At the r2SCAN level, NaNi$_{4}$P$_{3}$ (space group P4/mmm) shows a net magnetic moment μ of 0.0 μ_B/atom.

According to r2SCAN+U+rVV10, CoReO4 (space group Cmmm) has an E$_{f}$ of -1.6 eV/atom.

According to PBE, CsRhAuAs (space group P4/nmm) has a theoretical density of 7.73 g cm⁻³, an energy above the convex hull of competing phases of 38 meV/atom, an E$_{coh}$ of 3.57 eV/atom and an electronic density of states at the Fermi level N(E$_{F}$) of 0.30 per eV per atom.

At the r2SCAN level, Zn2Sn2SbP3 (space group R3m) shows a net magnetic moment μ of 0.0 μ_B/atom.

At the r2SCAN+rVV10 level, SrSnSe$_{2}$ (space group Pmm2) shows a theoretical density of 5.20 g cm⁻³, an energy above the convex hull of competing phases of 23 meV/atom and an E$_{coh}$ of 4.11 eV/atom.

According to r2SCAN+U+rVV10, Tl$_{3}$Ni$_{2}$MnCl$_{9}$ (space group Cmmm) has a largest atom-resolved magnetic moment of 4.37 μ_B, a spontaneous magnetization of 0.00 T and an energy of the lowest non-ferromagnetic order relative to the ferromagnetic state of -115 meV per magnetic atom.

At the r2SCAN+U level, Li$_{2}$Fe$_{5}$O$_{8}$ (space group P1) shows a largest atom-resolved magnetic moment of 3.67 μ_B, a spontaneous magnetization of 0.25 T and an energy of the lowest non-ferromagnetic order relative to the ferromagnetic state of -238 meV per magnetic atom.

According to r2SCAN+U+rVV10, ScCrF5 (space group C2/c) has a theoretical density of 3.23 g cm⁻³ and an energy above the convex hull of competing phases of 34 meV/atom.

At the r2SCAN level, K$_{4}$MnO$_{3}$I$_{2}$ (space group C2/m) shows a net magnetic moment μ of 0.0 μ_B/atom.

According to r2SCAN, from the elastic constants, cubic perovskite BZO has a longitudinal elastic wave velocity of the polycrystalline aggregate of 6.94 km s⁻¹, a shear-wave speed in the polycrystal of 4.04 km s⁻¹ and a Debye temperature θ$_{D}$ calculated from elastic constants of 541 K. Experimentally, BaZrO3 (Pm-3m) has a Debye temperature of 544 K (from elastic constants, ultrasonic pulse echo).

At the r2SCAN level, AgPaF$_{6}$ (space group P4$_{2}$/m) shows an E$_{f}$ of -3.4 eV/atom.

At the r2SCAN level, LuCuO2 (space group P63/mmc) shows an E$_{f}$ of -2.6 eV/atom.

At the DD-RSH-CAM with spin-orbit coupling level, SnAs$_{2}$O$_{7}$ (space group C2) shows a computed DD-RSH-CAM minimum direct gap minus fundamental gap of 0.00 eV.

At the r2SCAN+rVV10 level, ThRhBi (space group F-43m) shows a V/N of 26 Å^3/atom.

According to HSE06, NaCuSe$_{2}$ (space group I$\bar{4}$m2) has a computed E$_{gap}$ of 0.0 eV.

At the r2SCAN level, Zr$_{8}$Ti (space group Pmma) shows a theoretical density of 6.38 g cm⁻³, an energy above the convex hull of competing phases of 15 meV/atom, an E$_{coh}$ of 5.56 eV/atom and an electronic density of states at the Fermi level N(E$_{F}$) of 0.84 per eV per atom.